Simulation summary

At the hybrid DFT (HSE06) level, Ba3Cd2O4Br2 [I4/mmm] shows a cell volume per atom of 21.6 Å3/atom. At the DFT (r2SCAN) level, CoO2 (cobalt(IV) oxide) [Pa-3] shows an enthalpy of formation of -1.00 eV/atom. According to DFT (r2SCAN), scheelite-type lanthanum orthoarsenate has an enthalpy of formation of -2.60 eV/atom. In experiments on LaAsO4 (P21/c), the formation enthalpy is -1556.9 kJ/mol (298 K). At the DFT (r2SCAN) level, K3VO4 (tripotassium orthovanadate) [P-1] shows a cell volume per atom of 17.8 Å3/atom. Experiment gives K3VO4 (I-42m) a volume of 17.82 Å³/atom (diffraction). According to DFT (r2SCAN), Y3Ni2 [C2/m] has a cell volume per atom of 22.7 Å3/atom. Experimentally, Y3Ni2 (P41212) has a volume of 23.09 Å³/atom (diffraction). At the DFT (r2SCAN) level, WMnCo2 [Fm-3m] shows a ρ of 11.69 g/cm³, a cohesion energy of 5.23 eV/atom and a Fermi-level density of states of 0.266 per eV per atom. According to hybrid DFT (HSE06), SrLa2H8 [Immm] has a net magnetic moment μ of 0.00 Bohr magnetons per atom. According to r²SCANh, K3Na(NO3)4 [R-3] has an enthalpy of formation of -1.01 eV/atom. According to DFT (r2SCAN), MgPtCuIn [F-43m] has a ρ of 10.18 g/cm³, a formation energy with respect to competing phases of 56 meV atom⁻¹, a cohesion energy of 3.88 eV/atom and a Fermi-level density of states of 0.28 per eV per atom. At the DFT (r2SCAN) level, NaRuGe4 [I4/mcm] shows a cell volume per atom of 19.8 Å3/atom. At the DFT (r2SCAN) level, LuMn4GeP [Pmn21] shows an enthalpy of formation of -0.56 eV/atom. According to r²SCAN+U, NaMnF3 (sodium trifluoromanganate) [Fdd2] has an enthalpy of formation of -2.92 eV/atom. At the PBEsol+DMFT at 600 K, paramagnetic level, MnTiBr4 [P-3m1] (double counting: following, kelvin: 600) shows a DMFT band gap in the paramagnetic phase of 1.3 eV, a maximum persistent local magnetic moment along one axis in the paramagnetic state (DMFT) of 4.9 μB and a largest DMFT instantaneous local moment m_inst along the spin quantisation axis of 4.88 μB. At the DFT-PBE level, NaLiCl2 [Fd-3m] shows a cell volume per atom of 20.0 Å3/atom. According to hybrid DFT (HSE06), RaCa2Bi2 [P-3m1] has a computed bandgap of 1.57 eV. According to DFT (r2SCAN), KCuFeS2 [Cm] has a ρ of 3.81 g/cm³, a formation energy with respect to competing phases of 4 meV atom⁻¹ and a cohesion energy of 3.89 eV/atom. According to DFT (r2SCAN), Ru3Pd [P63/mmc] has a B0 of 284 GPa. According to DFT (r2SCAN), Ti2Pb2C [P63/mmc] has a B0 of 70 GPa. According to DFT (r2SCAN), GdNi3B2 [P6/mmm] has a net magnetic moment μ of 1.30 Bohr magnetons per atom. According to DFT (r2SCAN), Zn3Ga2Te6 [C2] has a cell volume per atom of 30.0 Å3/atom. According to DFT (r2SCAN), Mn4FeCo2 [I4/mmm] has a cell volume per atom of 12.9 Å3/atom. At the LAK level, K3Li3P2 [R-3m] shows an enthalpy of formation of -0.55 eV/atom. According to GW (G0W0 from HSE06), beta-bismuth(III) fluoride has a computed bandgap of 8.21 eV. According to r²SCAN+rVV10, RbScO2 [R-3m] has a shear modulus of elasticity of 68 GPa and an E of 169 GPa. According to DFT (r2SCAN), TaSbO4 [Pnna] has an enthalpy of formation of -2.42 eV/atom. At the derived from our DFT code (r²SCAN) and from AFQMC on cohesion (with the RPA's size correction) level, chalcopyrite beryllium silicon nitride shows a volume-normalised AFQMC cohesive energy of 0.709 eV/Å³. According to DFT (r2SCAN), MgMnTe2 [P4/nmm] has a computed minimum direct band gap of 1.54 eV. At the r²SCAN+rVV10 level, NaSbSe2 [C2/c] shows a cell volume per atom of 26.5 Å3/atom. At the derived from ABINIT (r²SCAN) and from the RPA on formation and cohesion (on PBE's orbitals) level, MgTiN2 [R-3m] shows a RPA correction to E_form of 0.13 eV/atom. At the DFT-PBE level, A15 Zr3Sn shows a cell volume per atom of 22.4 Å3/atom. Experimentally, it has a volume of 22.31 Å³/atom (diffraction). According to hybrid DFT (HSE06), MnCr2O6 [P42/mnm] has a bandgap calculated with the HSE06 hybrid functional of 0.72 eV. According to r²SCAN+rVV10, RbLuS2 [R-3m] has a cell volume per atom of 25.7 Å3/atom. Experimentally, RbLuS2 (R-3m) has a volume of 26.25 Å³/atom (293 K, diffraction).